First-principles data

Formula & Space group & System & Theory & Remark & Result & expt. \\
\hline
Si-II & - & - & SCC-DFTB (tight binding) & - & density of states within about 0.2 eV of the Fermi energy 0.403 states/eV per atom; average Fermi velocity 10.90 10⁵ m/s; relative energy (diamond lattice taken as zero) 407.8 meV per atom & - \\
IrAl$_{3}$ & P6$_{3}$/mmc & ε$_{biax}$ = -3% in the (0001) plane & r²SCAN & - & density of states within about 0.2 eV of the Fermi energy 0.200 states/eV per atom; total energy per atom referenced to zero strain 41.76 meV per atom; average in-plane normal stress (+ tensile, − compressive) -15.63 GPa & - \\
PbSn$_{2}$ & Fm$\bar{3}$m & - & GGA-PBEsol & - & density of states within about 0.2 eV of the Fermi energy 0.422 states/eV per atom; elastic constant C$_{11}$ 35.09 GPa; elastic constant C$_{12}$ 45.50 GPa; elastic constant C$_{44}$ -8.83 GPa & - \\
Ge & - & +1.5% biaxial (001) strain at constant perpendicular cell length & GGA-PBE & doubtful & density of states within about 0.2 eV of the Fermi energy 0.039 states/eV per atom & - \\
α-Sc & - & - & GGA-PBE & - & density of states within about 0.2 eV of the Fermi energy 2.019 states/eV per atom; average Fermi velocity 2.277 10⁵ m/s & - \\
TiTa$_{2}$N$_{3}$ & P$\bar{6}$m2 & - & GGA-PBE & - & density of states within about 0.2 eV of the Fermi energy 0.456 states/eV per atom & - \\
hcp Mg & P6$_{3}$/mmc & - & LDA & - & density of states within about 0.2 eV of the Fermi energy 0.432 states/eV per atom; direction-averaged Drude plasma frequency 7.872 eV; ω$_{p}$ (basal plane) 7.651 eV; free-carrier plasma energy in the c direction 8.296 eV; direction-averaged ρλ 9.320 10⁻¹⁶ Ω m²; (ρλ)_ab 9.694 10⁻¹⁶ Ω m² & - \\
γ-TiAl & P4/mmm & - & GGA-PBE & - & density of states within about 0.2 eV of the Fermi energy 0.908 states/eV per atom; average Fermi velocity 3.679 10⁵ m/s; direction-averaged Drude plasma frequency 4.832 eV; ω$_{p}$ (basal plane) 5.001 eV; free-carrier plasma energy in the c direction 4.477 eV; direction-averaged ρλ 8.845 10⁻¹⁶ Ω m² & - \\
PtCu$_{3}$ & Pmmm & - & GGA-PBEsol & - & density of states within about 0.2 eV of the Fermi energy 0.358 states/eV per atom; average Fermi velocity 6.651 10⁵ m/s; direction-averaged Drude plasma frequency 6.347 eV; direction-averaged ρλ 9.435 10⁻¹⁶ Ω m² & - \\
AgCd & Pm-3m & +2.4% uniaxial strain along [111], other dimensions held & LDA & - & density of states within about 0.2 eV of the Fermi energy 0.255 states/eV per atom; average Fermi velocity 15.45 10⁵ m/s; direction-averaged Drude plasma frequency 9.396 eV; ω$_{p}$ (basal plane) 9.368 eV; free-carrier plasma energy in the c direction 9.452 eV; direction-averaged ρλ 8.775 10⁻¹⁶ Ω m² & - \\
body-centered tetragonal In & - & at 2 GPa & PW91 & - & density of states within about 0.2 eV of the Fermi energy 0.383 states/eV per atom; average Fermi velocity 16.58 10⁵ m/s & - \\
AlB2-type MgB$_{2}$ & P6/mmm & +1.6% [0001] uniaxial strain & GGA-PBE & - & density of states within about 0.2 eV of the Fermi energy 0.235 states/eV per atom; average Fermi velocity 8.306 10⁵ m/s; direction-averaged Drude plasma frequency 6.964 eV; ω$_{p}$ (basal plane) 7.207 eV; free-carrier plasma energy in the c direction 6.452 eV; direction-averaged ρλ 9.211 10⁻¹⁶ Ω m² & MgB2 (P6/mmm): plasma energy = 6.3 eV (roughly, along c, from the spectral weight below 1.7 eV, at room temperature, by ellipsometry and reflectivity, on a single crystal); unstrained MgB2 (P6/mmm): plasma energy = 6.3 eV (in the basal plane, 295 K, ellipsometry and reflectivity) \\
famatinite (Cu$_{3}$SbS$_{4}$) & - & - & revPBE & - & density of states within about 0.2 eV of the Fermi energy 0.301 states/eV per atom & - \\
Ru2GeSi & Fm-3m & - & GGA-PBEsol & - & density of states within about 0.2 eV of the Fermi energy 0.157 states/eV per atom; average Fermi velocity 8.947 10⁵ m/s; VRH shear modulus G 100.0 GPa; polycrystalline Young's modulus (Hill) 265.9 GPa; elastic constant C$_{11}$ 486.0 GPa; elastic constant C$_{12}$ 145.8 GPa & - \\
B2 PdCu & Pm$\bar{3}$m & - & LDA & doubtful & density of states within about 0.2 eV of the Fermi energy 0.703 states/eV per atom & - \\
NbC & P6$_{3}$/mmc & same cell size and shape as NbN & GGA-PBE & - & density of states within about 0.2 eV of the Fermi energy 0.545 states/eV per atom & - \\
NiAl & P4/mmm & same cell size and shape as NiZn & GGA-PBEsol & - & density of states within about 0.2 eV of the Fermi energy 0.503 states/eV per atom; average Fermi velocity 5.987 10⁵ m/s; maximum site-projected spin moment 0.000 μ_B & - \\
AlB2-type ZrB$_{2}$ & P6/mmm & - & GGA-PBEsol & - & density of states within about 0.2 eV of the Fermi energy 0.103 states/eV per atom; VRH shear modulus G 242.7 GPa; polycrystalline Young's modulus (Hill) 550.5 GPa; elastic constant C$_{11}$ 585.8 GPa; elastic constant C$_{12}$ 58.06 GPa; elastic constant C$_{13}$ 129.5 GPa & shear modulus = 220 GPa (ceramic), Young's modulus = 450 GPa (ceramic), C11 = 567.8 GPa (single crystal, 300 K), C12 = 57 GPa (hexagonal), C13 = 120.5 GPa (single crystal, 300 K) \\
NbW2 & I4/mmm & - & PBE+SOC & - & density of states within about 0.2 eV of the Fermi energy 0.399 states/eV per atom; average Fermi velocity 7.893 10⁵ m/s & - \\
cubic Laves phase ScAl$_{2}$ & - & - & LDA & - & density of states within about 0.2 eV of the Fermi energy 0.629 states/eV per atom & - \\
SiOs & Pm-3m & - & AM05 & - & density of states within about 0.2 eV of the Fermi energy 0.125 states/eV per atom; VRH shear modulus G 151.6 GPa; polycrystalline Young's modulus (Hill) 393.8 GPa; elastic constant C$_{11}$ 641.6 GPa; elastic constant C$_{12}$ 168.1 GPa; elastic constant C$_{44}$ 111.6 GPa & - \\
AlB2-type HfB2 & P6/mmm & - & LDA & - & density of states within about 0.2 eV of the Fermi energy 0.101 states/eV per atom & - \\
omega-phase Ti & - & at 8 GPa & GGA-PBEsol & - & density of states within about 0.2 eV of the Fermi energy 0.930 states/eV per atom; average Fermi velocity 2.493 10⁵ m/s; direction-averaged Drude plasma frequency 3.682 eV; ω$_{p}$ (basal plane) 3.668 eV; free-carrier plasma energy in the c direction 3.711 eV; direction-averaged ρλ 11.79 10⁻¹⁶ Ω m² & Ti (P63/mmc) at ambient pressure: plasma energy = 2.52 eV (Drude fit by eye to infrared optical constants) \\
B2 CoAl & - & ε$_{biax}$ = +0.8% in the (001) plane & r²SCAN & - & density of states within about 0.2 eV of the Fermi energy 0.372 states/eV per atom; average Fermi velocity 3.179 10⁵ m/s; direction-averaged Drude plasma frequency 3.806 eV; ω$_{p}$ (basal plane) 3.855 eV; free-carrier plasma energy in the c direction 3.707 eV; direction-averaged ρλ 19.25 10⁻¹⁶ Ω m² & - \\
WNb$_2$CN$_2$ & P$\bar{6}$m2 & - & GGA-PBEsol & - & density of states within about 0.2 eV of the Fermi energy 0.269 states/eV per atom; VRH shear modulus G 206.7 GPa; polycrystalline Young's modulus (Hill) 515.4 GPa; elastic constant C$_{11}$ 589.8 GPa; elastic constant C$_{12}$ 245.4 GPa; elastic constant C$_{13}$ 161.4 GPa & - \\
RuMo & R$\bar{3}$m & same cell size and shape as RuNi & RPBE & - & density of states within about 0.2 eV of the Fermi energy 0.894 states/eV per atom; average Fermi velocity 6.500 10⁵ m/s & - \\
HfC2 & P6/mmm & - & LDA & - & density of states within about 0.2 eV of the Fermi energy 0.283 states/eV per atom; average Fermi velocity 8.769 10⁵ m/s & - \\
VAlB & Cmcm & same cell size and shape as MoAlB & GGA-PBEsol & - & density of states within about 0.2 eV of the Fermi energy 0.595 states/eV per atom & - \\
Ru$_{2}$GeTi & P4/mmm & - & LDA & doubtful & density of states within about 0.2 eV of the Fermi energy 0.283 states/eV per atom & - \\
LaTe & P6$_{3}$/mmc & - & rSCAN & doubtful & density of states within about 0.2 eV of the Fermi energy 0.706 states/eV per atom & - \\
body-centered cubic Ta & - & at 1.5 GPa & revPBE & - & density of states within about 0.2 eV of the Fermi energy 1.290 states/eV per atom; average Fermi velocity 6.161 10⁵ m/s; direction-averaged Drude plasma frequency 9.118 eV; direction-averaged ρλ 4.117 10⁻¹⁶ Ω m² & Ta (Im-3m) at ambient pressure: plasma energy = 6.2 eV \\
Re$_{3}$Ga & Pm$\bar{3}$n & - & GGA-PBEsol & - & density of states within about 0.2 eV of the Fermi energy 0.760 states/eV per atom; VRH shear modulus G 100.6 GPa; polycrystalline Young's modulus (Hill) 272.4 GPa; elastic constant C$_{11}$ 533.2 GPa; elastic constant C$_{12}$ 199.0 GPa; elastic constant C$_{44}$ 70.76 GPa & - \\